Task: estimate the r2SCAN+rVV10, from the optical spectrum result for CaNiBN (P4/nmm).
Answer: intraband plasma frequency 2.38 eV

Q: What does PBE, from the optical spectrum give for BaCa₂Au₄ (Immm) (wavelength: 633, thickness: 10)?
A: The intraband plasma frequency is 3.60 eV.

Q: What does r2SCAN, from the optical spectrum give for Y₂Cu₂Cd (P4/mbm)?
A: The intraband plasma frequency is 4.39 eV.

Task: estimate the r2SCAN, from the optical spectrum result for SnNbS2 (P63/mmc).
Answer: intraband plasma frequency 4.26 eV

Q: What does r2SCAN, from the optical spectrum give for CoIrP (F4̄3m)?
A: The intraband plasma frequency is 6.73 eV.

Task: estimate the PBEsol, from the optical spectrum result for Li₃Au₂Ga₃ (P4̄m2) (wavelength: 633, thickness: 10).
Answer: intraband plasma frequency 6.33 eV

Task: estimate the PBEsol, from the optical spectrum result for MgRh₄Ir₄ (I4/mmm) (wavelength: 633, thickness: 10).
Answer: intraband plasma frequency 4.48 eV

Task: estimate the r2SCAN, from the optical spectrum result for Mg₂Pt₂Sn (P3m1).
Answer: intraband plasma frequency 6.08 eV

Task: estimate the r2SCAN+rVV10, from the optical spectrum result for SbBr₂ (I4/mcm).
Answer: intraband plasma frequency 2.83 eV

Task: estimate the PBE, from the optical spectrum result for LiMg₂In (Pmmn) (wavelength: 250, thickness: 10).
Answer: intraband plasma frequency 4.07 eV

Q: What does r2SCAN, from the optical spectrum give for SrIr₂As₂ (I4/mmm) (wavelength: 633, thickness: 10)?
A: The intraband plasma frequency is 4.37 eV.

Task: estimate the r2SCAN+rVV10, from the optical spectrum result for C40 tantalum disilicide (P6₂22).
Answer: intraband plasma frequency 3.66 eV
Experiment gives it a plasma energy of 3.45 eV (optical).

Q: What does r2SCAN, from the optical spectrum give for LiPd₂Al₄ (R3̄m)?
A: The intraband plasma frequency is 7.75 eV.

Task: estimate the r2SCAN+rVV10, from the optical spectrum result for SrAu₄Zn (Cmmm) (wavelength: 827, thickness: 10).
Answer: intraband plasma frequency 6.37 eV

Task: estimate the r2SCAN+rVV10, from the optical spectrum result for delta-yttrium dihydride.
Answer: intraband plasma frequency 4.77 eV
When YH2 (Fm-3m) is measured, the plasma energy is 4.45 eV (film, ellipsometry).

Q: What does PBEsol, from the optical spectrum give for PtCu2Bi (F-43m) (wavelength: 633, thickness: 10)?
A: The intraband plasma frequency is 5.30 eV.

Q: What does r2SCAN+rVV10, from the optical spectrum give for RbW₄S₈ (P1̄) (wavelength: 633, thickness: 10)?
A: The intraband plasma frequency is 1.58 eV.

Q: What does PBE, from the optical spectrum give for Na₂Li₃Cu₂Ge₂ (P3̄m1) (wavelength: 633, thickness: 10)?
A: The intraband plasma frequency is 3.75 eV.

Task: estimate the r2SCAN, from the optical spectrum result for MoReO₆ (P4/mmm).
Answer: intraband plasma frequency 4.69 eV

Task: estimate the PBEsol, from the optical spectrum result for rhodium monotelluride (P6₃/mmc) (wavelength: 633, thickness: 10).
Answer: intraband plasma frequency 5.91 eV

Task: estimate the PBEsol, from the optical spectrum result for Ca2MgHg (Fm-3m) (wavelength: 555, thickness: 10).
Answer: intraband plasma frequency 5.18 eV

Task: estimate the PBEsol, from the optical spectrum result for AgTeSe (P3̄m1) (wavelength: 633, thickness: 10).
Answer: intraband plasma frequency 5.56 eV

Task: estimate the r2SCAN+rVV10, from the optical spectrum result for Zr₄P₃Te₂ (R3̄m) (wavelength: 633, thickness: 10).
Answer: intraband plasma frequency 3.57 eV

Task: estimate the r2SCAN, from the optical spectrum result for YRh4B (P6/mmm).
Answer: intraband plasma frequency 4.43 eV